DFT results

vdW-DF3-opt1 run on La2CdO2 (I4/mmm) finished: lowest optical phonon at the zone centre (negative if imaginary) = 68.47 cm⁻¹
hybrid DFT (HSE06) run on Y3IrAg2 (P-3m1) finished: elastic constant C33 = 136.5 GPa, elastic constant C44 = 35.30 GPa, Poisson's ratio (Hill average) = 0.327, longitudinal speed of sound in a polycrystal = 4.009 km/s, transverse speed of sound in a polycrystal = 2.030 km/s, elastic Debye temperature = 240.4 K
BEEF-vdW run on ScTiAg (P4/nmm) finished: energy of formation = -0.05 eV/atom
MACE-MPA-0 (machine-learned potential) run on SrLa (P4/nmm) finished: volume = 44.4 Å³/atom
PET-OMAD-S+D3(BJ) (machine-learned potential) run on Zr3SSe5 (P31m) finished: energy of formation = -1.38 eV/atom
r2SCAN+D3(BJ) run on Cs2CaCl4 (I4/mmm) finished: highest zone-centre vibration of the computed cell = 294.6 cm⁻¹
hybrid DFT (HSE06) run on CaScGe2 (Amm2) finished: calculated band gap = 0.00 eV
DFT-LDA run on CoPt2Sn (P4/mmm) (remark: not the ground state) finished: density of states within about 0.2 eV of the Fermi level = 0.864 states/eV per atom, mean Fermi velocity = 1.948 10⁵ m/s, spin polarisation near the Fermi level = -34.58 %, largest spin moment on one atom = 0.728 μB
hybrid DFT (HSE06) run on HfPdAgGa (F-43m) finished: bulk modulus = 144 GPa
DFT (PBEsol) run on Hf2TiV3In2C2 (Fmmm) finished: volume = 14.9 Å³/atom
SG4 run on BeZn4S2Se3 (R3m) finished: hole mass (harmonic mean over directions) = 0.334 m_e
hybrid DFT (HSE06) run on CsCl-type RuSi (Pm-3m), -2.4% strain applied along the [111] axis finished: calculated band gap = 0.00 eV; vs measured: unstrained RuSi (P213): band gap 0.26 eV (electrical transport)
hybrid DFT (HSE06) run on SrS2 (Immm) finished: calculated smallest direct gap = 2.784 eV
DFT (PBEsol) run on BaAg2P2 (I4/mmm) finished: energy of formation = -0.50 eV/atom
PET-OMat-S (machine-learned potential) run on ReCu4In (F-43m), using the MnCu4In cell parameters (remark: without LO-TO splitting) finished: top optical phonon = 323 cm-1
hybrid DFT (HSE06) run on Hf2ZrS6 (Cm), +2% uniaxial strain along [100], other dimensions held finished: calculated band gap = 1.83 eV
optB88-vdW run on ordered PtS1.75Te0.25 (R3m) (remark: doubtful) finished: hole mass (harmonic mean over directions) = 1.241 m_e
DFT (r2SCAN) run on ordered Cd0.5Mg0.5S0.75Se0.25 (Pmm2) finished: volume = 24.8 Å³/atom
rev-vdW-DF2 run on BaIrRhO6 (P312), -1% uniaxial strain along [0001] finished: density of states within about 0.2 eV of the Fermi level = 0.647 states/eV per atom
DFT-LDA run on spinel CdIn2O4 finished: birefringence (extraordinary less ordinary index) = 0.000
hybrid DFT (HSE06) run on Nb6CN5 (P-6m2) finished: calculated band gap = 0.00 eV
WC run on LiScTe2 (P-3m1) finished: hole mass (harmonic mean over directions) = 0.265 m_e
DFT (r2SCAN) run on KLiO (Cmce) finished: lowest optical phonon at the zone centre (negative if imaginary) = 23.93 cm⁻¹
DFT (r2SCAN) run on MgZnPb2As4 (I-4), +1.2% uniaxial strain along [100] finished: lattice constant c = 12.20 Å, density = 5.956 g/cm³, mean distance to the nearest neighbour = 2.556 Å, shortest distance from Mg to its first shell of neighbours = 2.612 Å, longest distance from Mg to its first shell of neighbours = 2.613 Å, mean transverse strain = -0.433 %